First-principles data

When the (311) surface of MgPt3 (Pm-3m) (10.6 Å film) is calculated with PBEsol, the specific surface energy is 2.11 J/m².
When phosphorus substituting for oxygen (site 2 of 2) in Ca2MgO3 (No. 71) (1-in-15 replacement) is calculated with r²SCAN+rVV10, the total spin magnetic moment of the cell is 1 μB and the highest spin magnetic moment among all atomic sites is 0.416 μB.
We ran SOGGA on the (100) surface plane of Ru2AlP (No. 63) (4.6 Å thick film) and found that its WF is 4.37 eV.
When a 2D sheet of W2SeTe3 (No. 10) (4 layers thick) is calculated with LDA, the valence band maximum below the vacuum level is 4.73 eV.
We ran rVV10 on a 2D sheet of NbSn2PtS8 (No. 10) (layer count 1) (remark: doubtful) and found that its electronic density of states near the Fermi level (within about 0.2 eV) is 0.333 states/eV per atom.
When the (11-20) surface plane of Y3AsS2 (No. 164) (3.9 Å thick film) is calculated with HSE12 (remark: doubtful: it includes the strain energy of another functional's geometry), the specific surface energy is 1.16 J/m².
When gold substituting for copper in Cu3Au-type PdCu3 (doped with 3.7% gold) is calculated with HSE06, the electronic density of states near the Fermi level (within about 0.4 eV) is 0.241 states/eV per atom.
We ran HSE06 on the (11-20) surface plane of BaIrGaO6 (No. 149) (7.8 Å thick film) and found that its calculated E_g (direct) is 1.077 eV.
We ran PBEsol on MgSnSb (No. 1) and found that its a-axis lattice constant is 4.710 Å, its lattice parameter b is 4.725 Å and its unit cell dimension c is 9.780 Å.
We ran optPBE-vdW on Hf5Cu3 (P4/mmm) and found that its electronic density of states near the Fermi level (within about 0.4 eV) is 0.767 states/eV per atom.
We ran HSE06 on Ir substituting for Ge in HfGeO4 (I41/a) (12.5% Ir) and found that its a-axis lattice constant is 4.878 Å, its unit cell dimension c is 10.49 Å, its mean distance between the dopant and its 4 nearest neighbours is 1.938 Å and its atomic volume change ΔΩ/Ω_0 is 0.793 %.
When the (11-20) surface of BaSrCu2Si2 (P-3m1) (6.1 Å film) is calculated with PET-OMAD-S (machine-learned potential), the specific surface energy is 0.88 J/m².
When Si7C5Ge2 (Imm2) is calculated with GFN1-xTB (tight binding), the electronic density of states near the Fermi level (within about 0.4 eV) is 0.134 states/eV per atom.
We ran HSE06 on arsenic substituting for sulfur (next to 2 Cd and 2 Zn) in CdZn3S2Se2 (No. 38) (doped with 12.5% arsenic) and found that its calculated gap between the highest occupied and lowest unoccupied levels is 0.000 eV.
When N substituting for S in Ba2Se3S (P1) (25% N) is calculated with PBEsol, the total spin magnetic moment of the cell is 1 μB and the highest spin magnetic moment among all atomic sites is 0.474 μB.
We ran HSE12s on InGa3Se3S (No. 160) and found that its calculated largest energy gap near the Fermi level is 1.741 eV and its calculated gap between the highest occupied and lowest unoccupied levels is 1.741 eV.
We ran BLYP on neutral antisite tantalum on the lead sublattice in Pb2AlTaO6 (No. 148) (40 atoms per supercell) and found that its total spin magnetic moment of the cell is 3 μB and its highest spin magnetic moment among all atomic sites is 1.411 μB.
When the (11-20) surface plane of HfCuZn (No. 187) (8.6 Å thick film) is calculated with MACE-MPA-0 (machine-learned potential), the specific surface energy is 1.55 J/m².
We ran r²SCAN+SOC on tin substituting for titanium in NiAs-type titanium monosulphide (1-in-18 replacement) and found that its substitution energy E_sub is 5.02 eV.
We ran PET-OMat-S+D3(BJ) (machine-learned potential) on V2Se3SN6Cl4 (P1) and found that its incompressibility is 17 GPa.
When antimony substituting for silicon in LaAuZn2Si (No. 5) (1-in-5 replacement) is calculated with SevenNet-0 (machine-learned potential), the substitution energy E_sub is 0.00 eV.
When Ga2Al3P5 (C2) is calculated with PBEsol, the V/N is 20.3 Å3/atom.
When the (101) surface plane of Ca4AuZn (No. 123) (10.5 Å thick film) is calculated with MACE-MPA-0 (machine-learned potential), the specific surface energy is 0.62 J/m².
When Cu4Hg2Si2S4Te3Se (No. 1) is calculated with HSE06, the formation enthalpy is -0.37 eV atom⁻¹.
When niobium substituting for hafnium in HfZr2S6 (No. 148) (1-in-4 replacement) is calculated with rVV10 (remark: doubtful), the substitution energy E_sub is 2.12 eV.
When Ta4C2Se3S (No. 6) is calculated with OFR2 (remark: doubtful: it includes the strain energy of another functional's geometry), the E_mix (ref. Ta2CS2 and Ta2CSe2, both R-3m) is 0.270 meV atom⁻¹.
We ran PBEsol on cadmium substituting for germanium in alpha-germanium(II) selenide (1-in-16 replacement) and found that its calculated largest energy gap near the Fermi level is 0.701 eV and its calculated gap between the highest occupied and lowest unoccupied levels is 0.701 eV. In the lab, undoped GeSe (Pnma) shows a band gap of 1.2 eV (optical).
We ran r2SCAN on lead substituting for titanium (14-fold site) in Ti2Ni (No. 227) (1-in-16 replacement) and found that its substitution energy E_sub is 0.11 eV.
We ran SevenNet-l3i5 (machine-learned potential) on selenium substituting for phosphorus (next to 3 Ga and 1 In) in In4Ga4P3As5 (No. 156) (1-in-9 replacement) and found that its substitution energy E_sub is -0.60 eV.
When the (11-20) surface of CoNiCu3 (R3m) (7.4 Å film) is calculated with r2SCAN, the WF is 4.41 eV.
We ran SevenNet-l3i5 (machine-learned potential) on Ti4Mo3 (No. 166) (remark: without LO-TO splitting) and found that its ω_max(Γ) is 280 cm⁻¹.
When lithium substituting for gallium in Y2CuGa (No. 123) (1-in-8 replacement) is calculated with AM05, the electronic density of states near the Fermi level (within about 0.4 eV) is 0.786 states/eV per atom.